Computed values

alpha′-Ag3In / r2SCAN / volume: 18.3 Å^3/atom [expt.: volume 17.79 Å³/atom (diffraction)]